DFT results

Formula, Space group, Case, Method, Remark, Result, measured
cubic BeHg₃S₄, "P4̄3m, no. 215", -, r2SCAN, -, atomic volume 22.5 Å³ per atom, -
rhombohedral Ge₅STe₄, "R3m, no. 160", -, PBEsol, doubtful: it relaxed to a cell whose proportions differ from the given one's by over 8%, enthalpy of formation 0.02 eV per atom, -
hexagonal ZrGe, "P6₃/mmc, no. 194", -, HSE06, -, calculated energy band gap 0.00 eV, "ZrGe (Pnma): band gap 0 eV (metallic, no gap)"
monoclinic Mg₂CuInSe₄, "Cm, no. 8", -, PBEsol, -, enthalpy of formation -0.78 eV per atom, -
cubic ZnLaScCd, "F4̄3m, no. 216", -, PET-OMat-S (machine-learned potential), -, atomic volume 25.1 Å³ per atom, -
tetragonal W₂RuNi, "P4/mmm, no. 123", -, WC, -, enthalpy of formation -0.01 eV per atom, -
trigonal Ti₃Se₅Te, "P3m1, no. 156", -, r²SCAN+rVV10, -, atomic volume 22.9 Å³ per atom, -
cubic SrLaAuGa, "F4̄3m, no. 216", -, PBEsol, -, lowest zone-centre optic mode frequency (negative when imaginary) 56.55 cm-1, -
rhombohedral perovskite CsGeCl₃, -, -, PBEsol, -, atomic volume 29.5 Å³ per atom, -
cubic PbSe₂, "Pa3̄, no. 205", on the lattice of PbS2, PBEsol, doubtful, average DOS within approximately ±0.4 eV of the Fermi level 0.461 states/eV per atom, -
MgZnO2, P-3m1, -, HSE06, -, calculated energy band gap 3.72 eV, "MgZnO2 (alloy, P63mc): band gap 4.5 eV (film)"
Ruddlesden–Popper Sr₄Ti₃O₁₀, -, -0.5% biaxial strain in the (001) plane, r2SCAN, -, lattice constant a 3.885 Å; cell parameter along the c axis 28.24 Å; theoretical density 5.096 g/cc; avg. NN distance rNN 2.105 Å; shortest Ti nearest-neighbour distance 1.943 Å; longest Ti–X distance (X = first-shell neighbor) 1.995 Å, "unstrained Sr4Ti3O10 (Ruddlesden-Popper n=3, I4/mmm): a = 3.9 Å"